Calculated properties

- NaCl-type PuBi: HSE06 theoretical band gap 0.00 eV
- Hf4ZrS10 [C2/m, No. 12], [010]–[001] shear strain: +4.5%: HSE06+D3(BJ) theoretical band gap 1.71 eV
- VFeRhPt [Pmmm, No. 47], at p = 3 GPa: PBEsol+DMFT theoretical band gap 0.00 eV
- C3H3BrN2S3 [P2_1/m, No. 11]: r²SCAN+D3(BJ) theoretical band gap 1.66 eV
- BiInSe2Te [R-3m, No. 166]: HSE06+D3 theoretical band gap 1.09 eV
- NaLi2Ba3SbBi2 [Imm2, No. 44]: HSE06 theoretical band gap 1.16 eV
- Bi4P2Se3 [P-3m1, No. 164]: TASK theoretical band gap 1.05 eV
- Sn3PtS7Te [R3m, No. 160], +1% strain applied along the [0001] axis: WC theoretical band gap 0.44 eV
- CsCl-type InSe: PBEsol theoretical band gap 0.00 eV [experiment: InSe (rhombohedral, R3m): band gap 1.32 eV (indirect)]
- Sn4SSe2Te [P4/mmm, No. 123], in the unit cell of Pb4SSe2Te: r2SCAN theoretical band gap 0.00 eV
- Zr4HfCrN6 [C2/m, No. 12]: PBEsol theoretical band gap 0.00 eV
- Ta11NbCr4 [Pm-3m], -1% uniaxial strain along [111]: PBEsol theoretical band gap 0.00 eV
- Ba2PdNiSb2 [P-6m2], -1.2% biaxial strain in the (0001) plane: r2SCAN theoretical band gap 0.00 eV
- Y8Te3 [R-3m, No. 166], at p = 4 GPa: optB88-vdW theoretical band gap 0.00 eV
- FeCoB2 [P21/m], P21/m order with 60% unlike pairs: HSE06 theoretical band gap 0.00 eV
- HfZr2Pt4Sb4 [I-42m, No. 121]: r2SCAN theoretical band gap 1.05 eV
- CdZnSSe [R3m, No. 160], [1-100]–[0001] shear strain: +1.12%: PBEsol theoretical band gap 0.71 eV [experiment: Cd0.5Zn0.5S0.5Se0.5 (wurtzite, P63mc): band gap 2.43 eV (film, 300 K, optical transmission)]
- CsSrH3 [Pm-3m], +1% uniaxial strain along [001]: LDA (VWN) theoretical band gap 2.40 eV
- TiSnSSe3 [Cm, No. 8], biaxial ε_∥ = +2%, (100) plane: rev-vdW-DF2 theoretical band gap 0.00 eV
- Cs4IrS4 [C2/m]: HSE06 (remark: not the ground state) theoretical band gap 0.91 eV
- GeSi5 [P3m1, No. 156]: LAK theoretical band gap 0.89 eV
- CuInSnTe4 [Imma]: HSE06 theoretical band gap 0.00 eV
- Ba2Mg4Cu2ZnCd [P4mm, No. 99]: v2-sregTM theoretical band gap 0.00 eV
- TaRuCoAl [Pmmm], on the lattice of TaRuCoCu: HSE06 theoretical band gap 0.00 eV